{"compound": "GeGa2Te4", "space_group": "I-4m2", "method": "SevenNet-l3i5 (machine-learned potential)", "average volume per atom [Å^3/atom]": 28.2}
{"compound": "ordered WSe0.5Te1.5", "space_group": "Pm", "system": "uniaxial strain ∥ [010]: -1.5%", "method": "rev-vdW-DF2", "average volume per atom [Å^3/atom]": 24.8}
{"compound": "NaMg4Sc", "space_group": "F-43m", "method": "PBEsol", "lowest ω_opt(Γ) (< 0 if imaginary) [cm⁻¹]": 81.86}
{"compound": "Ba2SrZr3O9", "space_group": "Cmmm", "method": "rigid-ion Morse (force field)", "lowest ω_opt(Γ) (< 0 if imaginary) [cm⁻¹]": 72.15}
{"compound": "PbSi4C3Ge2", "space_group": "P3m1", "method": "LDA", "remark": "doubtful: it includes the strain energy of another functional's geometry", "enthalpy of formation [eV atom⁻¹]": 0.16}
{"compound": "β-titanium", "method": "LDA", "average volume per atom [Å^3/atom]": 15.8, "lab value": "volume = 17.68 Å³/atom (298 K, diffraction)"}
{"compound": "AlBP2", "space_group": "Pm", "system": "+1% strain along the [001] axis, no transverse cell relaxation", "method": "mBJ", "theoretical min. direct gap [eV]": 1.376}
{"compound": "MgCrO4", "space_group": "Cmcm", "system": "+2% uniaxial strain along [001]", "method": "optB88-vdW", "CBM effective mass [mₑ]": 2.64}
{"compound": "CsCl-type cesium auride", "system": "+2.4% strain along the [001] axis, no transverse cell relaxation", "method": "PBE", "⟨dNN⟩ [angstrom]": 3.816, "smallest first-neighbour distance of gold [angstrom]": 3.816, "maximum first-shell bond length around gold [angstrom]": 3.816}
{"compound": "ordered Pd2Ge0.5Si0.5", "space_group": "P-6m2", "method": "PET-OMat-S (machine-learned potential)", "elastic constant C11 [GPa]": 199.3, "elastic constant C12 [GPa]": 217.9, "elastic constant C13 [GPa]": 120.6, "elastic constant C33 [GPa]": 176.5, "elastic constant C44 [GPa]": 45.10}
{"compound": "MoSSe", "system": "sheet, on the lattice of GeSSe", "method": "PBE", "⟨dNN⟩ [angstrom]": 2.506, "thickness between the outermost atoms [angstrom]": 2.986, "mean distance d_avg of the 6 nearest atoms from the Mo site [angstrom]": 2.531}
{"compound": "TaReS2Se2", "space_group": "R3m", "method": "PBE+D3(BJ)", "theoretical density [g/cm³]": 8.716, "⟨dNN⟩ [angstrom]": 2.468, "cell length a [angstrom]": 3.319, "unit-cell edge length c [angstrom]": 35.30, "mean distance d_avg of the 6 nearest atoms from the Ta site [angstrom]": 2.520}
{"compound": "SnSi3O8", "space_group": "C2", "method": "PBE", "remark": "doubtful: it includes the strain energy of another functional's geometry", "enthalpy of formation [eV atom⁻¹]": -2.38}
{"compound": "In2GaP2As", "space_group": "Imm2", "method": "PBEsol", "cell length a [angstrom]": 4.103, "length of lattice vector b [angstrom]": 12.27, "unit-cell edge length c [angstrom]": 5.816, "theoretical density [g/cm³]": 4.948, "⟨dNN⟩ [angstrom]": 2.437}
{"compound": "TaNbMo2Co12", "space_group": "P-6m2", "system": "biaxial ε∥ = +0.5%, (0001) plane", "method": "PET-OMat-S (machine-learned potential)", "average volume per atom [Å^3/atom]": 11.8}
{"compound": "PbCaHf2O6", "space_group": "P4/mmm", "method": "PBE", "enthalpy of formation [eV atom⁻¹]": -2.91}